First-principles data

Sc17Mo3TcO36 (#1) / DFT-r2SCAN / average volume per atom: 11 Å³ per atom
SrPdCd4 (#51) / DFT-r2SCAN / average volume per atom: 24 Å³ per atom
CoGe (Pm-3m) / DFT-r2SCAN / average volume per atom: 12 Å³ per atom
Sm3AgN (#221) / DFT-r2SCAN / average volume per atom: 24 Å³ per atom
delafossite AgAlO2 (#166) / DFT-r2SCAN / average volume per atom: 11 Å³ per atom; vs expt.: AgAlO2 (P63/mmc): volume = 11.09 Å³/atom (diffraction)
MoMn16Rh15Si16 (Cm) / DFT-r2SCAN / average volume per atom: 14 Å³ per atom
Hf4Al3C6 (#194) / DFT-r2SCAN / average volume per atom: 12 Å³ per atom
K8Li8Pb7AlF48 (#5) / PBE0 / average volume per atom: 17 Å³ per atom
Ti6Al2C (#225) / OFR2 / average volume per atom: 16 Å³ per atom
Cu2CdSnSeS3 (Cm) / DFT-r2SCAN / average volume per atom: 22 Å³ per atom
Cu2ZnSiTe2S2 (C2) / DFT-r2SCAN / average volume per atom: 22 Å³ per atom
BaSiP2 (#15) / DFT-r2SCAN / average volume per atom: 25 Å³ per atom
Sc3BO6 (#62) / r2SCAN+rVV10 / average volume per atom: 11 Å³ per atom
Sr2Ni12As7 (#174) / DFT-r2SCAN / average volume per atom: 14 Å³ per atom
Nd3Co13B2 (#191) / DFT-r2SCAN / average volume per atom: 13 Å³ per atom; vs expt.: volume = 13.35 Å³/atom (diffraction)
SmBi2O4Br (#123) / HSEsol / average volume per atom: 17 Å³ per atom; vs expt.: volume = 17.56 Å³/atom (diffraction)
Na2Ba2Te2O9 (#194) / DFT-r2SCAN / average volume per atom: 15 Å³ per atom
SrCa(O2)2 (#12) / DFT-r2SCAN / average volume per atom: 13 Å³ per atom
Mg2HgTe3 (I-4m2) / DFT-r2SCAN / average volume per atom: 34 Å³ per atom
Mg7Ga16SnTe16Se16 (#5) / HSEsol / average volume per atom: 28 Å³ per atom
Hg13Cd2 (#166) / r2SCAN+rVV10 / average volume per atom: 25 Å³ per atom
LiSc2O3 (#71) / DFT-r2SCAN / average volume per atom: 10 Å³ per atom
ScPd7Ge2 (#139) / DFT-r2SCAN / average volume per atom: 16 Å³ per atom
Mg4HgCd8Zn3Te16 (I-4) / HSEsol / average volume per atom: 33 Å³ per atom
Ti10Ge3As3 (#189) / r2SCAN+rVV10 / average volume per atom: 16 Å³ per atom
Ag3BiSe4 (#12) / r2SCAN+rVV10 / average volume per atom: 23 Å³ per atom
Ta4NiB (#125) / DFT-r2SCAN / average volume per atom: 15 Å³ per atom
AuBiSb (#5) / r2SCAN+rVV10 / average volume per atom: 28 Å³ per atom
NaDyW2O8 (#82) / DFT-r2SCAN / average volume per atom: 13 Å³ per atom
CaMg2Bi2 (P-3m1) / DFT-r2SCAN / average volume per atom: 30 Å³ per atom; vs expt.: volume = 29.76 Å³/atom (diffraction)
Co19Si8B4 (#5) / DFT-r2SCAN / average volume per atom: 10 Å³ per atom
W2CuAl5 (#123) / DFT-PBEsol / average volume per atom: 14 Å³ per atom